Simulation summary

| formula | space group | case | theory | volume [Å³/atom] | experimental value |
|---|---|---|---|---|---|
| indium gallium antimonide (InGa2Sb3) | Imm2 | - | LDA | 29.7 | - |
| tantalum vanadium oxide (Ta3VO8) | Immm | at 20 gigapascals | PET-OMat-S (machine-learned potential) | 11.0 | - |
| zinc telluride (ZnTe) | - | (001) plane strained biaxially by -0.5% | r2SCAN+D3(BJ) | 27.6 | unstrained ZnTe (F-43m): volume = 28.22 Å³/atom (diffraction) |
| InGa2P2Sb | P3m1 | - | PBEsol | 24.5 | - |
| zinc-blende BiGa | - | - | PET-MAD-S 1.6 (machine-learned potential) | 32.1 | - |
| ordered Al0.75In0.25P | P-43m | - | SevenNet-l3i5 (machine-learned potential) | 22.1 | - |
| potassium hafnium fluoride (K2HfF6) | C2/c | (001) plane strained biaxially by +2% | LDA | 13.5 | - |
| ordered K0.5Na0.5TaO3 | P4/mmm | (110) plane strained biaxially by -1.2% | SevenNet-0 (machine-learned potential) | 12.7 | - |
| chalcostibite-type CuSbSe2 | - | (010) plane strained biaxially by -2% | PW91 | 24.1 | - |
| intermetallic V3Pb | P6_3/mmc | (0001) plane strained biaxially by -0.5% | PBEsol | 15.6 | unstrained V3Pb (Pm-3n): volume = 15.04 Å³/atom (diffraction) |
| intermetallic AgCd | P-6m2 | - | CHGNet 0.3.0 (machine-learned potential) | 19.6 | AgCd (Pm-3m): volume = 18.46 Å³/atom (diffraction) |
| ordered CaZr0.5Ti0.5O3 | I4/m | - | rigid-ion Morse (force field) | 12.3 | - |
| Sr3Ca3Au2ZnHg | Amm2 | +1.2% biaxial strain in the (001) plane | PBEsol | 30.3 | - |
| intermetallic Fe6PtNi | P4/mmm | (001) plane strained biaxially by +2% | PBEsol | 11.8 | - |
| ordered Sc0.5Al0.5N | R-3m | - | WC | 9.8 | - |
| cubic BAs | - | - | TPSS | 13.9 | volume = 13.63 Å³/atom (diffraction) |